ZrS2, sheet by DFT (r2SCAN) => electron affinity (EA) 5.23 eV
V₂SSe₃ (P3m1, #156), fixed Mo₂SSe₃ cell by PBE+D3(BJ) => mean NN distance 2.436 Å, mean distance d_avg of the 6 nearest atoms from the V site 2.449 Å
InBP₂ (R3m, #160), fixed GaBP₂ cell by MACE-MPA-0 (machine-learned potential) (remark: without LO-TO splitting) => highest Γ-point phonon frequency 716 1/cm
B1 AlN by PET-MAD-S 1.6 (machine-learned potential) (remark: without LO-TO splitting) => highest Γ-point phonon frequency 446 1/cm [lab value: AlN (F-43m): highest zone-centre phonon = 646 cm⁻¹ (film, infrared spectroscopic ellipsometry)]
Sb (Im-3m, #229) by PBE+SOC => electronic density of states near the Fermi level (within about 0.2 eV) 0.636 states/eV per atom
BaCl2 (Pnma), -2.25% biaxial strain in the (100) plane by DFT (PBEsol) => length of lattice vector a 7.940 Å, b 4.570 Å, cell length c 9.121 Å, density 4.179 g/cm3, mean NN distance 3.037 Å, shortest Cl–neighbor distance in the first coordination shell 2.975 Å [lab value: BaCl2 (Pnma): a = 7.878, b = 4.731, c = 9.415 Å (diffraction, on the paper's own axes); unstrained BaCl2 (Pnma): density = 3.87 g/cm³]
Ti₄W₃IrSi₈ (Pm, #6) by PET-MAD-S 1.6 (machine-learned potential) (remark: doubtful: it relaxed to a cell whose proportions differ from the given one's by over 8%) => polycrystalline shear modulus in the Voigt-Reuss-Hill approximation 57.94 GPa, VRH Young's modulus 156.6 GPa, Poisson's ratio νH in the Hill approximation 0.351, polycrystalline longitudinal sound velocity 5.464 km/s, isotropic aggregate VS 2.619 km/s, ΘD (elastic) 361.6 K
simple cubic As by WC => avg. Fermi velocity vF 16.82 10⁵ m/s
In₃Na₅O₄ (C2/m, #12) by SevenNet-0 (machine-learned potential) => heat of formation -0.97 eV atom⁻¹
SiGe (C2/m) by GFN1-xTB (tight binding) => atomic volume 23.1 Å³/atom
AlBNP (Cm, #8) by DFT (r2SCAN) => calculated band gap Eg 0.00 eV
InBSb₂ (P3m1, #156), (11-20) biaxial strain, ε = -0.8% by DFT (PBEsol) => avg. Fermi velocity vF 4.670 10⁵ m/s, E_strained − E_unstrained 0.923 meV atom⁻¹, mean in-plane stress σ∥ (positive = tensile) -0.716 GPa
W3GaC (Pm-3m) by SevenNet-l3i5 (machine-learned potential) => polycrystalline longitudinal sound velocity 4.512 km/s, isotropic aggregate VS 1.826 km/s, ΘD (elastic) 252.8 K
BaSr₂Ti₃O₉ (P-3m1, #164), (0001) biaxial strain, ε = -1% by DFT (PBE) => hole effective mass mh* harmonically averaged over directions 1.152 m_0, E_strained − E_unstrained 3.049 meV atom⁻¹, mean in-plane stress σ∥ (positive = tensile) -3.696 GPa
NbW₃S₄Se₄ (P3m1, #156) by GFN1-xTB (tight binding) => bulk modulus 57 GPa
Ca₂Cr₂O₅ (Pbam, #55) by r²SCAN+rVV10 (remark: not the ground state) => net magnetic moment μ 0.67 μB per atom
Al₅As₂Sb₃ (R3m, #160) by TPSS (remark: doubtful: it includes the strain energy of another functional's geometry) => heat of formation -0.24 eV atom⁻¹
Ga₅PAs₄ (R3m, #160) by GFN1-xTB (tight binding) => polycrystalline shear modulus in the Voigt-Reuss-Hill approximation 31.30 GPa, VRH Young's modulus 79.75 GPa, second-order elastic constant C11 105.5 GPa, second-order elastic constant C12 38.45 GPa, second-order elastic constant C13 32.22 GPa, second-order elastic constant C33 112.2 GPa
MnCoPd (I4mm, #107) by MACE-MPA-0 (machine-learned potential) (remark: doubtful: it relaxed to a cell whose proportions differ from the given one's by over 8%) => bulk modulus 130 GPa
LiTlCl₃ (Fm-3m, #225) by DFT (r2SCAN) => hole effective mass mh* harmonically averaged over directions 0.594 m_0
Se (P3₁21, #152), (0001) biaxial strain, ε = -0.75% by hybrid DFT (HSE06) => calculated band gap Eg 1.00 eV [lab value: unstrained Se (grey (trigonal), P3121): band gap = 1.8 eV]
InGa7Se4S4 (Cm), -1% uniaxial strain along [010] by PBE+D3(BJ) => avg. transverse strain εT 0.197 %
La3NbO7 (Cmcm), -1.2% uniaxial strain along [100] by DFT (r2SCAN) => length of lattice vector a 11.05 Å, b 7.596 Å, cell length c 7.813 Å, density 6.297 g/cm3, mean NN distance 2.157 Å, shortest O–neighbor distance in the first coordination shell 1.989 Å [lab value: La3NbO7 (Cmcm): a = 11.167, b = 7.629, c = 7.753 Å (diffraction, on the paper's own axes)]
In₂CuCl₃ (P-3m1, #164) by DFT (PBEsol) => density 4.917 g/cm3, mean NN distance 2.761 Å, length of lattice vector a 3.619 Å, cell length c 11.89 Å, mean distance d_avg of the 6 nearest atoms from the In site 3.111 Å
4H-SiC (P6₃mc, #186), (10-10) biaxial strain, ε = -1.5% by GW (G0W0@PBEsol) => calculated band gap Eg 3.01 eV [lab value: unstrained SiC (4H, P63mc): band gap = 3.3 eV (approximate)]
Ba₆In₂NF (Fm-3m, #225), ε_[001] = -3.6%, uniaxial by PET-MAD-S 1.6 (machine-learned potential) => E_strained − E_unstrained 7.043 meV atom⁻¹, uniaxial stress (tension positive) -1.868 GPa
Mo₂SeTe₃ (P3m1, #156), (0001) biaxial strain, ε = -1.2% by GW (G0W0@PBEsol) => calculated min. direct gap 1.231 eV
As2Te2S (R3m) by MACE-MPA-0+D3(BJ) (machine-learned potential) (remark: without LO-TO splitting) => highest Γ-point phonon frequency 239 1/cm
MgSiO₃ (R32, #155) by HSE06@PBE => calculated min. direct gap 6.987 eV [lab value: MgSiO3 (enstatite, Pbca): band gap = 8.8 eV (300 K, normal-incidence specular reflectance)]
La₄P₂S₃ (P-6m2, #187) by DFT (PBEsol) => heat of formation -1.65 eV atom⁻¹
RuCo₃Ni (R3m, #160) by PET-OMat-S (machine-learned potential) (remark: without LO-TO splitting) => highest Γ-point phonon frequency 264 1/cm
InGa₄AlP₆ (P3m1, #156) by r²SCANh => calculated min. direct gap 1.938 eV